First-principles data

Crystal & Symmetry & System & Functional & Remark & Result & experiment \\
\hline
NiAu & No. 166 & -3% biaxial strain in the (0001) plane, other dimensions held & GGA-PBE & - & avg. NN distance rNN 2.660 Å; smallest first-neighbour distance of nickel 2.660 Å; longest Ni–neighbour distance in the first coordination sphere 2.725 Å & - \\
Li2AgF3 & No. 12 & - & GGA-PBE & doubtful & direction-averaged hole mass mh (harmonic mean) 5.715 m_e & - \\
NaMnBi & No. 129 & -0.75% biaxial strain in the (110) plane & r²SCAN & doubtful & smallest first-neighbour distance of sodium 3.259 Å; longest Na–neighbour distance in the first coordination sphere 3.439 Å & - \\
zinc diselenide (ZnSe2) & No. 194 & - & LDA (VWN) & doubtful & mean density of states in a window of roughly ±0.2 eV centred on EF 0.678 states/eV per atom & - \\
Ti3SiSe8 & No. 12 & -2.4% biaxial strain in the (100) plane, other dimensions held & GGA-PBEsol & - & avg. NN distance rNN 2.455 Å; smallest first-neighbour distance of titanium 2.447 Å; longest Ti–neighbour distance in the first coordination sphere 2.523 Å & - \\
ordered Na0.5Li0.5AlSe2 & No. 20 & - & GGA-PBEsol & without LO-TO splitting & ω_max(Γ) 403 1/cm & - \\
ordered Hf0.5Ti0.5Si & No. 26 & -2% uniaxial strain along [010] & GGA-PBE & - & mean density of states in a window of roughly ±0.2 eV centred on EF 0.258 states/eV per atom & - \\
FePt3B4 & Pm & - & GGA-PBEsol & - & volume 10 Å3/atom & - \\
HfSi2N4 & Cc & -3.6% uniaxial strain along [100], other dimensions held & GGA-PBE & - & electron effective mass 0.52 m_e & - \\
CuAu-ordered GaP0.5As0.5 & - & -0.8% biaxial strain in the (001) plane & GGA-PBE & - & direction-averaged hole mass mh (harmonic mean) 0.128 m_e; total energy per atom referenced to zero strain 1.084 meV/atom; half-trace of the in-plane stress tensor (compression negative) -0.991 GPa & - \\
La2YTaO7 & No. 65 & - & SevenNet-0+D3(BJ) (machine-learned potential) & - & K0 137 GPa & - \\
CoCl2 & - & sheet & GGA-PBE & - & unit-cell edge length a 3.551 Å; avg. NN distance rNN 2.441 Å; vertical distance between the top and bottom atoms 2.649 Å; smallest first-neighbour distance of cobalt 2.441 Å; longest Co–neighbour distance in the first coordination sphere 2.441 Å & - \\
Ca2SeSO6 & No. 31 & +3.6% biaxial strain in the (001) plane & HSE06@PBE & - & calculated minimum direct energy gap 5.866 eV & - \\
InAlN2 & Pmc21 & +2.4% biaxial strain in the (001) plane & r²SCAN & - & volume 13 Å3/atom & - \\
copper indium oxide (CuInO2) & No. 187 & - & PW91 & - & volume 14 Å3/atom & CuInO2 (R-3m): volume = 13.60 Å³/atom (diffraction) \\
Zr2NbN3 & No. 71 & on the lattice of Ti2NbN3 & GGA-PBE & - & avg. NN distance rNN 2.147 Å; average distance from the Zr site to its 6 nearest neighbors 2.157 Å & - \\
ordered CoNiSn0.5Si3.5 & No. 42 & on the lattice of Co2Ni2Si7Ge & GGA-PBEsol & - & mean density of states in a window of roughly ±0.4 eV centred on EF 0.207 states/eV per atom & - \\
HfGeTe4 & No. 36 & +0.75% biaxial strain in the (010) plane & PBE+D3(BJ) & - & calculated band-gap energy 0.2 eV & unstrained HfGeTe4 (Cmc21): optical gap = 0.6 eV (assuming an indirect gap, at room temperature, from a Tauc plot of absorption) \\
orthorhombic barium bromide & - & - & GGA-PBEsol & - & calculated band-gap energy 4.1 eV & - \\
Cr2Tl & No. 139 & +1% uniaxial strain along [001] & r²SCAN & - & calculated band-gap energy 0.0 eV & - \\
Ti3V3C2N4 & No. 12 & +1.2% biaxial strain in the (001) plane & GGA-PBE & - & mean density of states in a window of roughly ±0.4 eV centred on EF 0.522 states/eV per atom; total energy per atom referenced to zero strain 4.517 meV/atom; half-trace of the in-plane stress tensor (compression negative) 6.494 GPa & - \\
NaAgSc2Te2Se2 & No. 123 & +3.6% shear strain between [110] and [001] & LAK & - & calculated band-gap energy 0.0 eV & - \\
fcc titanium & - & - & LDA & - & volume 16 Å3/atom & Ti (P63/mmc): volume = 17.66 Å³/atom (diffraction) \\
titanium diselenide (TiSe2) & No. 164 & on the lattice of SnSe2 & PBE+D3(BJ) & - & K0 9 GPa & - \\